DFT results

crystal  space group  system  experimental value  method  remark  result
SnGe2SiO8  Pm  -  -  TASK  -  electron band mass 0.32 m₀
(11-20)-oriented GaAlNP surface  P3m1  7.0 Å film  -  DFT (LDA)  -  theoretical min. direct gap 1.214 eV
ordered Hf0.5Zr0.5S2  C2/m  ultrathin sheet, 1 layer  -  PET-OMAD-S+D3(BJ) (machine-learned potential)  -  energy of cleavage 0.67 J/m2
ordered Ga0.5Al0.5Sb0.75As0.25  Pm  -  -  DFT-PBE  -  density 4.645 g/cc; mean nearest-neighbour distance 2.592 angstrom; a-axis lattice constant 7.459 angstrom; lattice constant b 4.312 angstrom; lattice constant c 7.463 angstrom; conventional unit cell angle β 109.3 deg
LiAg  -  (110) slab, about 11 Å thick, with Gd for the outermost Li  -  DFT-PBEsol  -  mean nearest-neighbour distance 2.816 angstrom; vertical distance between the top and bottom atoms 19.03 angstrom; nearest-neighbour distance from a substitution site to the rest of the slab 3.074 angstrom
Ba2BiTaO6  C2/m  (010) surface, 9.0 Å film  Ba2BiTaO6 (R-3): band gap 3.2 eV (film, 40 nm, optical absorption)  DFT-PBEsol  -  theoretical min. direct gap 0.881 eV
ordered In0.5Ga0.5As  P3m1  -  -  DFT-PBEsol  -  a-axis lattice constant 4.143 angstrom; lattice constant c 6.846 angstrom
(11-20)-oriented LuAlO3 surface  R3c  7.9 Å film  -  DFT-PBE  -  IP 6.20 eV
MgPbO3  R3c  Ag substituting for Mg, 25% Ag  -  DFT-PBEsol  -  net spin magnetization integrated over the cell 1.048 Bohr magnetons; largest atomic spin magnetic moment 0.432 Bohr magnetons
ordered Ge0.375Si0.625  R3m  V_Ge^× defect (site 1 of 3), 32-atom cell, Ge-rich  -  DFT-PBEsol  doubtful  ΔE_f 2.48 eV
FeNi2  Pmmm  -  -  DFT-PBEsol  without LO-TO splitting  top zone-centre optical mode 291 1/cm
ordered PbSe0.25S0.75  Pm-3m  V_Se^× defect, 32-atom cell  -  PBEsol0  -  net spin magnetization integrated over the cell 0.000 Bohr magnetons; largest atomic spin magnetic moment 0.000 Bohr magnetons
(110)-oriented InSb-I surface  -  6.9 Å film  -  PET-OMat-S (machine-learned potential)  -  surface formation energy 0.36 J/m2
(110)-oriented TiMoN surface  I4_1md  5.9 Å film  -  vdW-DF-C09  -  theoretical band gap 0.00 eV
(111)-oriented Al surface  Fm-3m  11.7 Å film  Al (Fm-3m): mean surface energy 1.08 J/m² (solid at melting point)  EAM (force field)  -  surface formation energy 0.87 J/m2
ordered Ga0.75Al0.25As  P3m1  V_As^× defect (site 1 of 4), 32-atom cell, from the pure elements  -  MACE-MPA-0 (machine-learned potential)  -  ΔE_f 3.29 eV
AgIn2  -  (101) slab, about 9 Å thick, with Mg for the outermost In  -  DFT-PBE  -  WF 3.64 eV
wurtzite CdO  P63mc  (10-10) surface, 15.5 Å film  -  DFT-r2SCAN  -  IP 5.66 eV
(11-20)-oriented NiAgIn3 surface  P3m1  7.0 Å film  -  PET-OMat-S (machine-learned potential)  -  surface formation energy 0.58 J/m2
argutite (GeO2)  -  O_i^× defect, 48-atom cell, Ge-rich  -  PBE+D3(BJ)  doubtful: it includes the strain energy of another functional's geometry  ΔE_f 6.60 eV
(010)-oriented orthorhombic CsPbBr3 surface  Pnma  9.1 Å film  -  DFT (LDA)  doubtful: it includes the strain energy of another functional's geometry  surface formation energy 0.31 J/m2
(010)-oriented oP10-FeB4 surface  -  7.9 Å film  -  DFT-PBE  doubtful  electronic DOS in a window of about ±0.2 eV centered on the Fermi energy 0.377 states/eV per atom
SnPtS4  C2/m  -  -  DFT (LDA)  -  Voigt–Reuss–Hill shear modulus 30.33 GPa; E_VRH 75.31 GPa; ν (Hill average) 0.241
Hf2ZrSi3N8  P1  neutral N vacancy (site 8 of 8), 28-atom cell  -  DFT-PBEsol  -  mean outward relaxation of the nearest neighbours around the defect -0.085 angstrom; max. displacement of host atoms 0.163 angstrom
(110)-oriented NaCl-type BaTe surface  -  9.8 Å film  BaTe (cubic, Fm-3m): electron affinity 1.43 eV (298 K)  HSEsol  -  electron affinity χ 2.37 eV
ordered CuGa0.5Al0.5Se2  I-4  V_Cu^× defect (site 1 of 2), 40-atom cell  undoped CuGa0.5Al0.5Se2 (alloy): band gap 2.21 eV (single crystal, 10 K, from A exciton series, wavelength-modulated reflectivity)  DFT-PBEsol  -  theoretical largest energy gap near the Fermi level 0.699 eV; theoretical electronic gap between occupied and empty levels 0.000 eV
(100)-oriented In2AlSb3 surface  I-4m2  6.9 Å film  -  DFT-PBE  -  IP 4.67 eV
(100)-oriented Nb2C surface  Pnma  21.7 Å film  -  DFT-PBEsol  -  mean nearest-neighbour distance 2.148 angstrom; film thickness (nucleus to nucleus) 20.29 angstrom; shortest interatomic distance d_min 2.076 angstrom
Ge9Si11P  P1  far pair  -  DFT-PBEsol  -  shortest P–P distance 4.570 angstrom
CuGaS2  P3m1  (11-20) surface, 7.6 Å film  -  DFT-PBE  -  surface formation energy 0.21 J/m2
B2NP  R3m  (11-20) surface, 8.7 Å film  -  vdW-DF-cx  -  IP 4.86 eV
ordered Sn0.25Si0.75C  P3m1  N_C defect (site 3 of 4), 25% N  -  DFT-PBEsol  -  a-axis lattice constant 3.228 angstrom; lattice constant c 10.27 angstrom; average nearest-neighbor distance at the 4-coordinate dopant site 1.903 angstrom; relative variation of the volume per atom -0.970 %